First-principles data

Within PBE+D3(BJ), CuLuF2Cl2 in P4mm is found to have a volume of 17.4 Å³/atom. Within PBEsol, ordered Cd0.5Zn0.5Ga2O4 in F-43m is found to have a volume of 10.9 Å³/atom. ZrSSe in P2_1/m was studied in r²SCAN+D3(BJ), where its volume equals 24.3 Å³/atom. ordered In0.5Ga0.25Al0.25Sb in R3m was studied in PBE, where its volume equals 33.3 Å³/atom. Li6NBr3 in I4/m (started as Cm) was studied in PBE, where its volume equals 18.0 Å³/atom. Experiment gives Li6NBr3 (Fm-3m) a volume of 17.59 Å³/atom (diffraction). Within PBEsol, WAs in I41md is found to have a volume of 16.0 Å³/atom. Within PBE+D3(BJ), RuBr3 in P63/mcm (+1.2% biaxial strain in the (0001) plane) is found to have a volume of 26.5 Å³/atom. In the lab, unstrained RuBr3 (P63/mcm) shows a volume of 26.69 Å³/atom (293 K, diffraction). carbon dioxide in R32 was studied in MACE-MPA-0 (machine-learned potential), where its volume equals 9.5 Å³/atom. Experimentally, CO2 (Pa-3) has a volume of 14.82 Å³/atom (150 K, diffraction). Within PET-OMat-S (machine-learned potential), sodium yttrium fluoride in R-3m (at 2.5 GPa) is found to have a volume of 13.7 Å³/atom. TiSnSr2O6 in P4/mmm was studied in SevenNet-0 (machine-learned potential), where its volume equals 13.1 Å³/atom. Within r2SCAN, PbSn2Si5 in Cmm2 (+1% biaxial strain in the (001) plane) is found to have a volume of 25.9 Å³/atom. BaAl4 in I4/mmm (+3% biaxial strain in the (001) plane) was studied in PBE+D3, where its volume equals 24.2 Å³/atom. Within MACE-MPA-0 (machine-learned potential), SnGe2WO8 in Cmm2 is found to have a volume of 11.1 Å³/atom. L11 NiCu in R-3m was studied in PBEsol, where its volume equals 10.8 Å³/atom. Within PBE, Nb5Hf3C2N6 in Amm2 is found to have a volume of 11.3 Å³/atom. Ga2AlAs3 in P3m1 was studied in PET-MAD-S 1.6 (machine-learned potential), where its volume equals 22.8 Å³/atom. rock-salt GeSe in Fm-3m was studied in SevenNet-l3i5 (machine-learned potential), where its volume equals 23.0 Å³/atom. In experiments on GeSe (Pnma), the volume is 22.57 Å³/atom (diffraction). Within SevenNet-l3i5 (machine-learned potential), NiPtCoFe in Pmmm is found to have a volume of 12.3 Å³/atom. Within BLYP, ZrHf4N5 in R-3m is found to have a volume of 12.2 Å³/atom. Mn3Mg2LiO8 in R3m (at 15 GPa) was studied in PBEsol, where its volume equals 9.0 Å³/atom. magnesium oxide (+1% uniaxial strain along [111]) was studied in PET-MAD-S 1.6 (machine-learned potential), where its volume equals 9.3 Å³/atom. Experimentally, unstrained MgO (Fm-3m) has a volume of 9.35 Å³/atom (300 K, diffraction). Ge7C in P3m1 (-0.8% biaxial strain in the (0001) plane) was studied in GFN1-xTB (tight binding), where its volume equals 21.3 Å³/atom. PbSiP2 in R3m (at 8 GPa) was studied in rVV10, where its volume equals 22.3 Å³/atom. Within PBE, V4SmP2 in P4_2/mnm is found to have a volume of 15.3 Å³/atom. ordered In0.75Al0.25P0.5As0.5 in C2 was studied in r2SCAN, where its volume equals 25.5 Å³/atom. Within PBEsol, ordered Sn0.1Si0.4Ge0.5 in R3m is found to have a volume of 22.6 Å³/atom. Within PBEsol, ordered Ta0.5Nb0.5O2 in P2_1/c is found to have a volume of 11.7 Å³/atom. Mn2Zr Laves phase (-0.75% uniaxial strain along [11-20]) was studied in PBEsol, where its volume equals 13.8 Å³/atom. SiSn in Pmma (-0.75% biaxial strain in the (001) plane) was studied in PBE, where its volume equals 27.5 Å³/atom. lanthanum vanadite in Pnma (no spin) was studied in PBE, where its volume equals 11.9 Å³/atom. Experiment gives LaVO3 (Pnma) a volume of 12.08 Å³/atom (diffraction). Al2O3 in R3m was studied in LDA, where its volume equals 8.9 Å³/atom. Experiment gives Al2O3 (R-3c) a volume of 8.47 Å³/atom (diffraction). Within PET-OMat-S (machine-learned potential), AgMo in P4/mmm is found to have a volume of 16.4 Å³/atom.